Calculated properties

formula & symmetry & experiment & functional & result \\
\hline
CoMoNi$_{2}$O$_{6}$ & Pna2$_{1}$ & - & r²SCAN+U & E$_{form}$ -1.47 eV per atom \\
La$_2$MoO$_6$ & P$\bar{3}$m1 & La2MoO6 (I-42m): volume 14.85 Å³/atom (diffraction) & r²SCAN & average volume per atom 12.3 Å³/atom \\
Nb$_{13}$V$_2$O$_{15}$ & P4/mmm & - & r²SCAN & average volume per atom 12.2 Å³/atom \\
ordered Mg$_{0.5}$Zn$_{0.5}$Te & I$\bar{4}$2d & - & HSE06 & calculated energy gap 2.70 eV \\
AuGaHfO$_3$ & P$\bar{1}$ & - & r²SCAN & calculated density 9.94 g/cm^3; formation energy ΔE$_{cp}$ relative to the most competing phases 71 meV atom⁻¹; cohesive energy (E$_{coh}$) 5.96 eV per atom; total DOS at the Fermi energy 0.07 per eV per atom \\
Ni$_2$SnO$_4$ & Fd$\bar{3}$m & - & r²SCAN+U & stabilisation energy of spiral magnetic order with respect to the lowest-energy collinear order 0.4 meV per magnetic atom \\
TiBi$_2$ & I4/mcm & - & r²SCAN+rVV10 & compression modulus 76 GPa \\
GeSi$_2$Se$_6$ & C2/c & - & r²SCAN+rVV10 & calculated density 4.16 g/cm^3; formation energy ΔE$_{cp}$ relative to the most competing phases 1 meV atom⁻¹; cohesive energy (E$_{coh}$) 3.76 eV per atom \\
Ga2C & R-3m & - & r²SCAN & average volume per atom 13.8 Å³/atom \\
HfWO$_5$ & P4/nmm & - & r²SCAN+rVV10 & average volume per atom 14.7 Å³/atom \\
α-tin selenide & - & - & vdW-DF3-opt2 & magnetic moment per atom 0.00 μB per atom \\
Mg$_3$IrO$_5$ & P$\bar{1}$ & - & r²SCAN & E$_{form}$ -2.21 eV per atom \\